Pt3Au intermetallic (space group Cmmm) was studied in EAM (force field), where its volume equals 16 Å³ per atom.
InGaPAs (space group P3m1) was studied in DFT-PBE, where its volume equals 25 Å³ per atom.
As measured, Ni (Fm-3m) has a volume of 10.94 Å³/atom (293 K, diffraction). Within DFT-PBEsol, Ni ((001)-layered antiferromagnetic order) is found to have a volume of 10 Å³ per atom.
In experiments on GaN (P63mc), the volume is 11.52 Å³/atom (diffraction). Within DFT-PBE, zinc-blende GaN is found to have a volume of 12 Å³ per atom.
Within PBE+U, potassium lead nickel oxide (K6PbNiO5) (space group P-1) is found to have a volume of 23 Å³ per atom.
indium aluminum arsenide (InAl2As3) (space group Imm2) was studied in GFN1-xTB (tight binding), where its volume equals 23 Å³ per atom.
niobium molybdenum nitride (NbMoN2) (space group P-3m1) (ε_[0001] = -3%, uniaxial) was studied in PET-OMat-S (machine-learned potential), where its volume equals 10 Å³ per atom.
Within DFT-PBEsol, Ba4Mg2In2Si3Ge (space group Fmm2) (ε_[001] = -1%, uniaxial) is found to have a volume of 30 Å³ per atom.
Co2Ag2Al3 intermetallic (space group Cm) (ε_[001] = -1%, uniaxial) was studied in PET-OMat-S (machine-learned potential), where its volume equals 15 Å³ per atom.
SrCa6Cd (space group P4/mmm) (+0.8% biaxial strain in the (001) plane) was studied in PET-OMat-S (machine-learned potential) (remark: doubtful: it relaxed to a cell whose proportions differ from the given one's by over 8%), where its volume equals 40 Å³ per atom.
Within DFT-PBE, La2LuAlO6 (space group Cm) is found to have a volume of 15 Å³ per atom.
Within DFT (LDA), ScGe2SbTe5 (space group P3m1) is found to have a volume of 27 Å³ per atom.
Within PBE+U, Ca2CoV2O8 (space group Cmce) is found to have a volume of 14 Å³ per atom.
Within MACE-MPA-0 (machine-learned potential), indium aluminum nitride (In3AlN4) (space group Pc) ((001) plane strained biaxially by -1%) is found to have a volume of 14 Å³ per atom.
As measured, BiTaO4 (Pnna) has a volume of 13.72 Å³/atom (diffraction). Within MACE-MPA-0 (machine-learned potential), bismuth tantalum oxide (BiTaO4) (space group Cmmm) is found to have a volume of 15 Å³ per atom.
Within DFT-PBE, Ta3WC2N2 (space group Cm) ((100) plane strained biaxially by +1.2%) is found to have a volume of 11 Å³ per atom.
CoAg3Cu2Sn6 intermetallic (space group P-3m1) (ε_[11-20] = +1%, uniaxial) was studied in DFT-PBEsol, where its volume equals 20 Å³ per atom.
Within EAM (force field), PdNi9Al2 intermetallic (space group P4/mmm) ((001) plane strained biaxially by -3%) is found to have a volume of 12 Å³ per atom.
Measurements on Zr (Im-3m) find a volume of 23.72 Å³/atom (diffraction). Within DFT-PBEsol, Zr (space group Fm-3m) is found to have a volume of 22 Å³ per atom.
Measurements on NiSi2 (Fm-3m) find a volume of 13.17 Å³/atom (diffraction). Within DFT-PBEsol, fluorite-type NiSi2 is found to have a volume of 13 Å³ per atom.
Fe4S2TeSe (space group P-6m2) was studied in MACE-MPA-0 (machine-learned potential), where its volume equals 15 Å³ per atom.
Experiment gives SnO2 (P42/mnm) a volume of 11.92 Å³/atom (diffraction). tin oxide (SnO2) (space group P6222) was studied in DFT-PBE, where its volume equals 23 Å³ per atom.
Sn3C2Ge (space group I-4m2) (ε_[110] = +1.5%, uniaxial) was studied in PET-OMAD-S (machine-learned potential), where its volume equals 20 Å³ per atom.
When Li2AgIn (F-43m) is measured, the volume is 17.74 Å³/atom (diffraction). Li2AgIn intermetallic (space group F-43m) was studied in DFT-r2SCAN, where its volume equals 17 Å³ per atom.